Simulation summary

rev-vdW-DF2 run on TaMo3S4Te4 (Pm) finished: D(E) averaged from about 0.4 eV below to about 0.4 eV above E_F = 0.307 states/eV per atom
PBEsol run on ScRhPtIn, (100) thin film, ~11 Å thick, outermost In replaced by Cd finished: average nearest-neighbor distance = 2.718 Å, thickness d from the bottommost to the topmost atom = 9.175 Å, substituent–host nearest-neighbor distance in the film = 2.820 Å
r2SCAN run on YAP (YAlO3), Sn dopant on an Al site, substituted fraction x = 1/8 finished: unit cell dimension a = 5.455 Å, b-axis length = 7.486 Å, lattice constant c = 5.235 Å, average distance from the dopant site to its 6 nearest neighbors = 2.148 Å, change in cell volume per atom = 5.044 %
HSE06 run on Cs2PtF4Cl2 (I4/mmm), (1 0 0) face, 10.4 Å thin film finished: valence band maximum below the vacuum level = 7.8 eV
PBEsol run on YbMgGe (Pnma), neutral Yb vacancy, 24-atom cell, from the pure elements finished: E_form = 2.3 eV
HLE17 run on Al2PAs (R3), Si substituting for P (site 1 of 2), 1 in 8 finished: calculated largest E_g near the Fermi energy = 0.799 eV, calculated occupied-unoccupied gap = 0.000 eV
PBEsol run on orthorhombic LaTaO4 finished: atomic volume = 14 Å³ per atom; vs experiment: volume 13.63 Å³/atom (diffraction)
LDA+SOC run on SbTeCl (P3m1), atomically thin sheet, layer count 3 finished: calculated VBM–CBM gap = 0.0 eV
r2SCAN run on Ac2CoCuO6 (C2/m), neutral O-site vacancy (site 1 of 2), relative to the pure elements, supercell of 40 atoms (remark: doubtful) finished: E_form = 2.1 eV
MACE-MPA-0 (machine-learned potential) run on ScTi4In5 (P4/mmm), (110) surface, 8.5 Å film finished: surface energy γ = 1.1 J m-2
PBEsol run on Sr4Mg3Ag (P4/mmm), (1 1 0) face, 8.6 Å thin film finished: D(E) averaged from about 0.2 eV below to about 0.2 eV above E_F = 1.001 states/eV per atom
HSE06 run on CoNi2 (Immm), (001) surface, 3.7 Å film (remark: doubtful: the cells may be in different spin or electronic states, so their differences needn't come from the stated change) finished: D(E) averaged from about 0.2 eV below to about 0.2 eV above E_F = 0.305 states/eV per atom, spin polarization ratio near the Fermi energy = -25.19 %, highest spin magnetic moment among all atomic sites = 2.151 μB
HSE12 run on PtCu (Pmc2_1), Pd dopant on a Pt site (next to 9 Cu and 3 Pt), substituted fraction x = 1/12 finished: D(E) averaged from about 0.4 eV below to about 0.4 eV above E_F = 0.388 states/eV per atom
r2SCAN run on LaZnSbO (R-3m), neutral Zn vacancy, 32-atom cell finished: calculated largest E_g near the Fermi energy = 0.395 eV, calculated occupied-unoccupied gap = 0.000 eV
r2SCAN-L run on CsBeF3 (P2_12_12_1), (0 0 1) face, 12.9 Å thin film finished: electron affinity (EA) = 0.4 eV
HSE06 run on Sr2Mg6Sn3 (P-62m), (10-10) face, 7.5 Å thin film finished: WF = 3.4 eV